Calculated properties

delta-AuSn (P63/mmc, hexagonal) by DFT-PBEsol -> volume per atom 22.6 Å3/atom [expt.: volume = 22.35 Å³/atom (diffraction)]
HfTiSi (P4/nmm, tetragonal), [110] axis strained uniaxially by +0.8% by DFT-r2SCAN -> density of states within about 0.2 eV of the Fermi energy 0.791 states/eV per atom, energy relative to the unstrained structure 0.705 meV per atom, applied uniaxial stress (σ > 0 for tension) 1.711 GPa
CsCO3 (R-3c, rhombohedral) by DFT-r2SCAN (remark: without LO-TO splitting) -> maximum zone-center phonon frequency (no LO-TO splitting) 1436 cm-1
In2SnCl2Br2 (C2/m) by rVV10 (remark: doubtful) -> hole conductivity effective mass (directional harmonic mean) 0.703 mₑ
AgScSnO4 (I-4) by SevenNet-l3i5 (machine-learned potential) -> volume per atom 18.7 Å3/atom
TiNbWAl9 (Fmm2, orthorhombic) by DFT-PBEsol -> density of states within about 0.4 eV of the Fermi energy 0.237 states/eV per atom, modulus of rigidity (Hill average) 107.2 GPa, Young's modulus (Voigt–Reuss–Hill average) 253.9 GPa, Poisson's ratio (Hill) 0.184, speed of sound (longitudinal, polycrystalline) 7.337 km s⁻¹, transverse elastic wave velocity in the polycrystal 4.565 km s⁻¹
TaRh2Al (P4/mmm, tetragonal) by PET-OMAD-S (machine-learned potential) (remark: without LO-TO splitting) -> maximum zone-center phonon frequency (no LO-TO splitting) 330 cm-1
LaY3C8 (Immm, orthorhombic) by vdW-DF2 -> density of states within about 0.4 eV of the Fermi energy 0.297 states/eV per atom
Ga2NP (P3m1), -1.2% biaxial strain in the (10-10) plane by DFT-PBEsol (remark: doubtful) -> electron-phonon interaction constant lambda 0.156, electron mean free path at room temperature 24.72 nm
Cd5HgSe4Te2 (P3m1, trigonal), [11-20] axis strained uniaxially by +4.5% by GAM (remark: doubtful: the gap is so narrow that the bands may be crossed or inverted) -> calculated energy band gap 0.08 eV
Cs3SO4F (P-43m, cubic) by DFT-HSE06 -> volume per atom 23.7 Å3/atom
Au3SF2 (Immm) by r2SCAN-L -> volume per atom 17.3 Å3/atom